NbI4 (Cc) was studied in r2SCAN+rVV10, where its calculated electronic band gap equals 0.34 eV.
Within r2SCAN+rVV10, CsK₂P (F-43m, #216) is found to have a calculated density of 2.95 g cm⁻³, an E_compound − E_competing phases of 97 meV/atom and a cohesive energy per atom of 1.81 eV/atom.
Cs₂TlMoF₆ (Fm-3m, #225) was studied in r2SCAN+U, where its formation energy from the elements equals -2.78 eV/atom.
Within GGA-PBE, LaHoSeS₂ (Pnma, #62) (remark: 4f moments left out) is found to have a net magnetization of 0.00 μB per atom.
PbSn3O8 (Cmmm) was studied in r2SCAN+rVV10, where its formation energy from the elements equals -1.71 eV/atom.
sodium metaaluminate (NaAlO₂) (P3₁21, #152) was studied in r²SCAN, where its formation energy from the elements equals -2.75 eV/atom. Measurements on NaAlO2 (Pna21) find a formation enthalpy of -1137.3 kJ/mol (298 K).
PrCo₄Ni (P-6m2, #187) was studied in r²SCAN, where its formation energy from the elements equals 0.00 eV/atom.
Within r²SCAN, lithium magnesium germanate (Li₂MgGeO₄) (Pc, #7) is found to have a Debye average elastic wave velocity (vm) of 4.12 km/s, a highest acoustic velocity v_max over all propagation directions of 7.00 km/s, a speed of the slowest acoustic mode in its slowest direction of 3.54 km/s, a longitudinal acoustic impedance of the polycrystalline aggregate of 22.2 MRayl and a minimum lattice thermal conductivity at 300 K (Cahill model) of 1.29 W/m-K.
cesium tetraiodomercurate(II) (Cs₂HgI₄) (P2₁/m, #11) was studied in HSE, where its calculated electronic band gap equals 2.83 eV.
Within GGA-PBE, V₆NiTe (Pm-3, #200) is found to have a net magnetization of 0.23 μB per atom.
Within HSE, Ba₃Lu₂Hf₃O₁₂ (P2₁/m, #11) (spin-unpolarized) is found to have a volume of 14.6 Å³ per atom.
Within r²SCAN, AcSbP (P4/nmm) is found to have a calculated density of 7.16 g cm⁻³, an E_compound − E_competing phases of 235 meV/atom, a cohesive energy per atom of 4.08 eV/atom and a D(EF) of 1.05 per eV per atom.
2H-molybdenum diselenide was studied in r2SCAN+D4, where its calculated density equals 6.68 g cm⁻³ and its E_compound − E_competing phases equals -238 meV/atom. Experimentally, MoSe2 (P63/mmc) has a density of 6.9 g/cm³ (hexagonal, 298 K).
Rb₂Se₃ (Cmc2₁, #36) was studied in DD-RSH-CAM with spin-orbit coupling, where its calculated lowest direct band-to-band transition energy minus band gap in DD-RSH-CAM equals 0.09 eV.
CsFe₂(PO₄)₂ (I-42m, #121) was studied in r²SCAN, where its net magnetization equals 0.00 μB per atom.
Within r2SCAN+rVV10, niobium dioxide bromide (NbO₂Br) (Pnma, #62) is found to have a volume of 17.3 Å³ per atom.
Rb₉Cr₂P₄H₅ (C2/m, #12) was studied in r2SCAN+rVV10, where its volume equals 28.4 Å³ per atom.
Within r²SCAN, La₃VAs₅ (P6₃/mcm, #193) is found to have a formation energy from the elements of -1.30 eV/atom.
Within r²SCAN, LaIrH₆ (F-43m, #216) is found to have a formation energy from the elements of -0.59 eV/atom.
FeOCl-type zirconium nitride iodide was studied in r2SCANh, where its calculated minimum vertical gap between the valence and conduction bands equals 2.27 eV, its calculated density equals 5.11 g cm⁻³ and its E_compound − E_competing phases equals -145 meV/atom. In experiments on it, the density is 5.31 g/cm³ (FeOCl type, X-ray density, X-ray powder diffraction).
Within HSE, MgInPTe (Pmn2₁, #31) is found to have a calculated electronic band gap of 1.94 eV.
KAgF2 (P4/mmm) was studied in r2SCAN+rVV10, where its formation energy from the elements equals -2.03 eV/atom.
Within r²SCAN, RbGeICl₂ (Cm, #8) is found to have a volume of 37.2 Å³ per atom.
TiFeBN (Cmcm, #63) was studied in r²SCAN, where its K0 equals 281 GPa.
Within GW (G₀W₀@r2SCAN), hexagonal sodium phosphide is found to have a calculated electronic band gap of 1.57 eV.
CeMg (P4/mmm, #123) was studied in r²SCAN, where its volume equals 30.0 Å³ per atom. In experiments on CeMg (Pm-3m), the volume is 29.61 Å³/atom (diffraction).
Within r2SCAN+U, NiFeSiO₄ (Imma, #74) (remark: the magnetic order is undecided) is found to have a highest magnetic moment on any atom of 3.48 μB, a magnetization of 1.03 T and a ferromagnetic stabilization energy relative to the lowest competing magnetic order of 0.0 meV per magnetic atom.
Within HSE, LuInO3 (R-3) is found to have a calculated electronic band gap of 4.45 eV.
Within r²SCAN, LiAgS (Fddd, #70) is found to have a net magnetization of 0.00 μB per atom.
Within r²SCAN, double perovskite Sr₂CaReO₆ is found to have a degree of spin polarisation of a current flowing in the best direction of 0.0 %, a maximum altermagnetic splitting ΔE_max of 0.00 eV, an average altermagnetic spin splitting of 0.000 eV and an energy by which the lowest altermagnetic ordering is favored over its best non-AM competitor of -20.4 meV per magnetic atom.
CoNi₂Pt (I4/mmm, #139) was studied in r²SCAN, where its net magnetization equals 0.97 μB per atom.
Within GGA-PBE, YSc₂O₄ (Cmcm, #63) is found to have a net magnetization of 0.00 μB per atom.